First-principles data

tetragonal K2BaGeO4 in No. 82 by PBEsol => bulk modulus 40 GPa
rhombohedral calcium titanium oxide (CaTiO3) in No. 160 by PET-OMat-S (machine-learned potential) => volume 12.0 Å³/atom; vs experimental value: CaTiO3 (Pnma): volume = 11.18 Å³/atom (298 K, diffraction)
trigonal CaMg2AsBi in No. 156 by PET-OMat-S+D3(BJ) (machine-learned potential) => elastic constant C44 33.69 GPa
tetragonal Cr-Ni-Al compound CrNi6Al in No. 123 by PBE => density of states within about 0.2 eV of the Fermi level 1.140 states/eV per atom, spin polarisation near the Fermi level 60.41 %, largest spin moment on one atom 1.698 μB
LiGaAsCl in I212121, -1% biaxial strain in the (010) plane by PET-MAD-S 1.6+D3(BJ) (machine-learned potential) => energy relative to the unstrained cell 0.702 meV/atom, mean in-plane stress, positive in tension -0.523 GPa
monoclinic ordered Ga0.75Al0.25P0.75As0.25 in No. 8, (010) biaxial strain, ε = -1.5% by PBEsol => mean electron effective mass 0.37 m_e
HfTiNbN3 in P-3m1, -3% uniaxial strain along [0001] by PBEsol => volume 10.3 Å³/atom
Co2Ni3Cu2 in R3m, -3% biaxial strain in the (0001) plane, other dimensions held by MACE-MPA-0 (machine-learned potential) => energy relative to the unstrained cell 33.22 meV/atom, mean in-plane stress, positive in tension -17.48 GPa
tetragonal titanium chromium iron antimonide (Ti2Cr2FeSb2) in No. 87 by PBE => largest spin moment on one atom 1.640 μB
ferroelectric LiNbO3 in No. 161, -1.6% [0001] uniaxial strain by PBEsol => calculated smallest direct gap 3.524 eV; vs experimental value: unstrained LiNbO3 (R3c): smallest direct gap = 4.12 eV (optical absorption)
hexagonal strontium chromium nitride (Sr3CrN3) in No. 176 by PBE+rVV10L => density of states within about 0.4 eV of the Fermi level 0.272 states/eV per atom
hexagonal SiO2 in No. 179, +1.5% [0001] uniaxial strain by non-SCC DFTB (tight binding) => volume 17.3 Å³/atom; vs experimental value: unstrained SiO2 (P3121): volume = 12.62 Å³/atom (diffraction)
tetragonal magnesium iron telluride (Mg3FeTe4) in No. 115, (110) biaxial strain, ε = +3.6% by LDA => strain normal to the (110) plane -5.345 %
tetragonal Ag-Al compound AgAl3 in No. 139 by SCAN => density of states within about 0.2 eV of the Fermi level 0.325 states/eV per atom, mean Fermi velocity 13.59 10⁵ m/s
AlB2N3 in Fmm2, at 3 GPa by r2SCAN+rVV10 => longest distance from Al to its first shell of neighbours 1.791 Å, change in volume -6.041 %
Ruddlesden-Popper Sr2ZrO4, (001) biaxial strain, ε = +0.8% by r²SCAN => calculated smallest direct gap 3.821 eV